crystal  symmetry  case  functional  remark  result  experiment
CuPt-ordered GaAlAs$_{2}$  R3m, no. 160  neutral vacant arsenic site (next to 3 Al and 1 Ga), pure-element reservoirs, 64-atom supercell  PBE+D4  doubtful: it includes the strain energy of another functional's geometry  formation energy 4.1 eV  -
MgVAs$_{2}$ (magnesium vanadium arsenide)  P6$_{3}$/mmc, no. 194  silver-for-magnesium substitution, 1/8 substitution  GGA-PBE  -  density of states within about 0.4 eV of the Fermi level 0.428 states/eV per atom; spin polarisation near the Fermi level -7.07 %; net spin moment of the cell 6.8 μB; largest spin moment on one atom 0.874 μB  -
SnGe (tin germanide)  P-6m2, no. 187  (0001) surface plane, 7.2-Å-thick slab passivated with hydrogen  GGA-PBE  -  work function 4.5 eV  -
InGaAl2O6  R3  -  LAK  -  calculated widest gap near the Fermi level 4.170 eV; calculated gap between filled and empty levels 4.170 eV  -
Ti2GeO6  C222  -  vdW-DF-cx  -  volume 19 Å³/atom  -
In$_{3}$GaAs$_{2}$Sb$_{2}$  Cm, no. 8  -  PET-MAD-S 1.6 (machine-learned potential)  -  shear modulus (Hill average) 24.57 GPa; Young's modulus (Hill average) 63.30 GPa; Poisson's ratio (Hill average) 0.288; Vickers hardness (empirical estimate) 3.709 GPa; longitudinal speed of sound in a polycrystal 3.849 km/s; transverse speed of sound in a polycrystal 2.099 km/s  -
Ga$_{5}$As$_{4}$Sb (11-20) surface  R3m, no. 160  slab thickness = 4.1 Å  GGA-PBE  -  surface energy 0.4 J/m2  -
Hg$_{5}$S$_{3}$Se$_{2}$ (11-20) surface  R3m, no. 160  slab thickness = 4.2 Å  GGA-PBEsol  -  mean distance to the nearest neighbour 2.474 Å; distance between the film's outermost nuclei 2.711 Å; shortest distance between two atoms 2.414 Å  -
demicheleite-(I) (bismuth sulfoiodide)  Pnma, no. 62  -  HSE06@PBE  -  calculated smallest direct gap 2.625 eV  smallest direct gap = 1.63 eV (room-temperature photoluminescence peak)
antimony selenoiodide (SbSeI)  Pnma, no. 62  phosphorus-for-selenium substitution, 1/8 substitution  PBE+D3(BJ)  -  substitution energy 1.7 eV  -
titanium nitride (TiN)  -  neutral oxygen interstitial defect, supercell of 32 atoms  PBE+rVV10L  doubtful: the k-mesh, or the interpolation on it, may be too coarse  density of states within about 0.4 eV of the Fermi level 0.415 states/eV per atom  -
CuPt-ordered InGaSb2  R3m  (11-20) surface, 4.4 Å film  PBE+D3(BJ)  -  calculated smallest direct gap 1.348 eV  bulk Ga0.5In0.5Sb (alloy, F-43m): band gap = 0.34 eV
CsKMg$_{2}$F$_{6}$ (cesium potassium magnesium fluoride)  Fm-3m, no. 225  -  vdW-DF-C09  -  mean electron effective mass 0.46 m_e  -
B$_{2}$AsSb (11-20) surface  R3m, no. 160  slab thickness = 8.9 Å  RPBE  -  ionization energy 4.6 eV  -
In3GaSbBi3  Pmm2  -  rev-vdW-DF2  -  lattice constant a 4.874 Å; lattice constant b 4.885 Å; lattice constant c 9.729 Å  -
CaZrS3  Pnma  As substituting for S (next to 2 Zr), 1 in 24  MACE-MPA-0 (machine-learned potential)  -  substitution energy 2.1 eV  -
ZnTe  F-43m  (110) surface, 10.7 Å film  GLLB-SC  -  calculated band gap 2.9 eV  bulk ZnTe (F-43m): band gap = 2.26 eV (bulk)
gallium phosphide (GaP)  -  (110) surface plane, slab thickness = 7.7 Å  r²SCAN  -  electron affinity 4.1 eV  electron affinity = 3.74 eV ((110) face, photoemission ionisation energy less the band gap)
W2SSe3  C2/m  sheet, 1 layer  PBE+D3(BJ)  -  calculated band gap 1.7 eV  -
LuAl3O6  R3  Hg substituting for Al (site 1 of 3), 1 in 12  GGA-PBEsol  -  net spin moment of the cell 1 μB; largest spin moment on one atom 0.130 μB  -
beta-lead(II) oxide  -  2D sheet, 1 monolayer  rev-vdW-DF2  -  ionization energy 4.9 eV  -
LaPd$_{2}$Sb$_{2}$ (lanthanum palladium antimonide)  P4/nmm, no. 129  (100) surface plane, slab thickness = 9.3 Å  r2SCAN+rVV10  -  density of states within about 0.2 eV of the Fermi level 0.516 states/eV per atom  -
Ti$_{2}$SiGe$_{3}$ (001) surface  P2/c, no. 13  slab thickness = 4.3 Å  GGA-PBEsol  -  work function 3.9 eV  -
WSeTe  -  chlorine-for-selenium substitution in a sheet, 1/12 substitution  GGA-PBE  -  calculated widest gap near the Fermi level 1.233 eV; calculated gap between filled and empty levels 0.000 eV  -
MoFe$_{2}$B$_{4}$ (molybdenum iron boride)  Immm, no. 71  (001) surface plane, slab thickness = 18.8 Å  GGA-PBEsol  -  density of states within about 0.2 eV of the Fermi level 0.513 states/eV per atom; spin polarisation near the Fermi level -54.84 %; largest spin moment on one atom 1.584 μB  -
cobalt aluminide (CoAl)  R-3m, no. 166  (10-10) surface plane, slab thickness = 3.9 Å  GGA-PBE  doubtful: it includes the strain energy of another functional's geometry  surface energy 1.9 J/m2  -
zinc silicate (Zn$_{2}$SiO$_{4}$)  I-42d, no. 122  (110) surface plane, slab thickness = 5.0 Å  GGA-PBEsol  -  surface energy 0.8 J/m2  -
HfO2  P42/nmc  (100) surface, 5.3 Å film  GGA-PBE  -  electron affinity 2.2 eV  HfO2 (phase not stated): electron affinity = 2.5 eV
GeSiO4  P21/c  (010) surface, 6.6 Å film  GGA-PBEsol  -  electron affinity 5.7 eV  -
silver indium telluride (AgInTe$_{2}$)  I-42d, no. 122  (110) surface plane, slab thickness = 4.5 Å  r²SCAN  -  ionization energy 5.7 eV  -
YSc$_{2}$In$_{3}$N$_{6}$ (yttrium scandium indium nitride)  C2/m, no. 12  -  GGA-PBEsol  -  volume 12 Å³/atom  -
Bi3SbTe6  Cm  -  HSE06@PBE  -  calculated band gap 0.7 eV  -